With BLYP, we obtain for CuScGaO4 (space group R3m) a N(E) within ~0.2 eV of E_F of 0.440 states/eV per atom, a DOS spin polarization near E_F of -67.52 % and a maximum local spin moment of 0.506 μ_B.
Calculations on a two-dimensional structure of VHfS4 with PBEsol yield a N(E) within ~0.2 eV of E_F of 0.469 states/eV per atom, a DOS spin polarization near E_F of 80.33 % and a maximum local spin moment of 0.962 μ_B.
With BLYP, we obtain for orthorhombic SnNi (space group Pnma) (uniaxially strained by -2.25% along [001], zero transverse strain) a N(E) within ~0.2 eV of E_F of 0.280 states/eV per atom.
With LDA, we obtain for tetragonal Sn5CaBa4O15 (space group P4/mmm) an average volume per atom of 13.5 A^3/atom.
With PBEsol, we obtain for monoclinic GaAl2InAs3Sb (space group Cm) (Cm-type order, 46% pairs of dissimilar atoms) (remark: doubtful: it relaxed to a cell whose proportions differ from the given one's by over 8%) an energy relative to the Cm ordering with 54% unlike pairs of 0.259 meV per atom.
Calculations on tetragonal MoTi2NbN4 (space group P4/mmm) (P = 2 GPa) with PBEsol yield a calculated energy gap of 0.00 eV.
Calculations on trigonal Bi2Pb2Se5 (space group P-3m1) with r2SCAN+rVV10 yield a frequency of the lowest Γ-point optical mode (negative values denote imaginary frequencies) of 24.37 cm⁻¹.
Calculations on tetragonal MgNa2F4 (space group I4/mmm) with PBEsol yield a C13 of 32.29 GPa, a C33 of 114.5 GPa, a C44 of 26.50 GPa, a Hill-averaged Poisson ratio of 0.266, an isotropic aggregate V_P of 6.099 km/s and a speed of sound (shear waves, polycrystal) of 3.443 km/s.
With GW (G0W0@PBEsol), we obtain for 3C-AlN a calculated E_g (direct) of 5.597 eV. In the lab, AlN (F-43m) shows a smallest direct gap of 5.93 eV (film, spectroscopic ellipsometry).
With PBE, we obtain for a two-dimensional structure of Mo2S3Se (both in-plane lattice constants changed by +1%) (remark: doubtful) a conduction band minimum below the vacuum level of 4.55 eV.
With r2SCAN, we obtain for GeSi3 (space group P-4m2) (+1.2% biaxial strain in the (100) plane) a frequency of the lowest Γ-point optical mode (negative values denote imaginary frequencies) of 135.9 cm⁻¹.
Calculations on K2Zn6O7 (space group P42/mnm) (+1.5% biaxial strain in the (100) plane, other dimensions held) with SevenNet-l3i5 (machine-learned potential) yield an E(ε) − E(0) of 1.349 meV per atom and a mean in-plane stress σ_∥ (positive = tensile) of 2.314 GPa.
With LDA, we obtain for monoclinic TiZrGeSi3 (space group C2) ((001) plane strained biaxially by -1%) a unit cell dimension a of 4.890 Å, a lattice parameter b of 8.354 Å, a lattice parameter c of 5.007 Å, a ρ of 5.500 g/cc, a mean nearest-neighbour distance of 2.588 Å and a smallest first-neighbour distance of silicon of 2.570 Å.
Calculations on a two-dimensional structure of B2PN (both in-plane lattice constants changed by +3%) with WC (remark: without LO-TO splitting) yield a highest-frequency Γ mode without LO–TO splitting of 1120 cm⁻¹.
With PBE, we obtain for ZrN (space group P63/mmc) a C33 of 512.1 GPa, a C44 of 108.3 GPa, a Hill-averaged Poisson ratio of 0.252, an isotropic aggregate V_P of 7.789 km/s, a speed of sound (shear waves, polycrystal) of 4.486 km/s and a Debye temperature Θ_D from the average sound velocity of 643.8 K. In the lab, ZrN (Fm-3m) shows a Poisson's ratio of 0.26 and a Debye temperature of 515 K (calorimetric).
Calculations on Li4SbNi3O8 (space group R-3m) with PBE+U yield a net magnetization of 0.31 Bohr magnetons per atom.